Calculated properties

| crystal | symmetry | theory | calculated bandgap [eV] | expt. |
|---|---|---|---|---|
| TiVGe | I4/mmm | r²SCAN | 0.00 | - |
| PTeCl$_{9}$ | Ima2, orthorhombic | HSE | 2.87 | - |
| CsScPo$_{2}$ | P6$_{3}$/mmc, hexagonal | HSE | 1.34 | - |
| K$_{3}$GdI$_{6}$ | C2, monoclinic | HSE | 4.25 | - |
| ScZr6In | P4/mmm | r²SCAN | 0.00 | - |
| KCmS$_{2}$ | R$\bar{3}$m, rhombohedral | HSE | 3.09 | - |
| Ti3TaPd | C2/m | r²SCAN | 0.00 | - |
| NaGaSeS | Cc | r²SCAN+rVV10 | 2.78 | - |
| CuHgSBr | Pbam | HSE | 1.60 | - |
| Sr2RuGa2 | C2/m | r²SCAN | 0.00 | - |
| Rb$_{2}$KReO$_{4}$ | I$\bar{4}$, tetragonal | r²SCAN | 2.30 | - |
| KZnAlF$_{6}$ | Pnma, orthorhombic | HSE | 7.64 | - |
| Ce10S19 | P42/n | HSE | 1.21 | - |
| δ′-NbN | P6$_{3}$/mmc, hexagonal | HSE | 0.00 | NbN (phase not stated): band gap 0 eV (a metal, no gap) |
| Cs$_{2}$Pt(SeO$_{3}$)$_{2}$ | C2/m, monoclinic | HSE | 3.40 | - |
| Na$_{3}$Li$_{2}$NpO$_{6}$ | C2/m, monoclinic | HSE | 3.16 | - |
| orthorhombic CuFe$_{2}$S$_{3}$ | - | HSE | 1.77 | - |
| K3ReClF6 | P4/mbm | HSE | 4.13 | - |
| RbCrUO$_{6}$ | P2$_{1}$/c, monoclinic | r²SCAN+U | 1.93 | - |
| CaMgSi | Pnma, orthorhombic | GW (G0W0 from HSE06) | 0.53 | band gap 0.26 eV (photoemission) |
| MnCrF$_{5}$ | C2/c, monoclinic | HSE | 3.73 | - |
| AgCoInF6 | P-31c | HSE | 3.39 | - |
| K2HfS3 | Cmcm | HSE | 2.70 | - |
| SrP$_{7}$ | P2$_{1}$/c, monoclinic | r²SCAN | 1.26 | - |